DFT results

Crystal	Space group	System	Method	Result	experiment
Ta2WMo2	Fmmm	(010) surface, 9.1 Å film	GGA-PBEsol	work function Φ 4.78 eV	-
(11$\bar{2}$0) InGaNAs surface	R3m, rhombohedral	5.7 Å thick	DFT-LDA	ionization potential 5.14 eV	-
HfTi$_4$VN$_6$	P3m1, trigonal	-	GFN1-xTB (tight binding)	bulk modulus B 224 GPa	-
PbSnS2	R-3m	As substituting for S, 1 in 14	GGA-PBEsol	theoretical energy gap between occupied and unoccupied states 0.000 eV	-
InGa$_2$N$_3$	I$\bar{4}$m2, tetragonal	Si at the Ga position, biaxially strained by +2% in the ordered crystal's own (001) plane, 1 out of 10	PET-OMAD-S (machine-learned potential)	substitution energy -1.38 eV	-
LiAlS2	P3m1	(11-20) surface, 5.6 Å film	GGA-PBEsol	surface energy 0.36 J m⁻²	-
(010) AgAlSSe surface	Cc, monoclinic	8.2 Å thick	GGA-PBEsol	mean nearest-neighbour distance 2.348 angstrom; film thickness measured between the outermost atomic centers 7.263 angstrom; minimum interatomic distance 2.250 angstrom	-
(111) body-centered cubic K surface	-	16.6 Å thick	GGA-PBE	surface energy 0.14 J m⁻²	K (bcc, Im-3m): mean surface energy = 0.149 J/m²
Mg$_3$ZnO$_4$	P$\bar{4}$2m, tetragonal	neutral Mg vacancy (site 2 of 2), -1% biaxial (001) strain, 32-atom supercell, elemental reference states	GGA-PBE	formation enthalpy 8.27 eV	-
(110) GeAlAsSe surface	P4/mmm, tetragonal	10.9 Å thick	GGA-PBE	mean density of states in a window of roughly ±0.2 eV centred on E$_F$ 0.215 states/eV per atom	-
bct Si	I4/mmm	-	GFN1-xTB (tight binding)	atomic volume 23.1 Å3/atom	Si (Fd-3m): volume = 20.02 Å³/atom (298 K, diffraction)
Fe2PtNi	Pmmm	(110) surface, 4.2 Å film	GGA-PBEsol	work function Φ 5.00 eV	-